Crystal, Space group, Functional, Theoretical minimum direct energy gap [eV], measured
Ba2BiLaO6, C2/m, GW (G0W0@r2SCAN), 3.932, band gap 1.6 eV (optical absorption)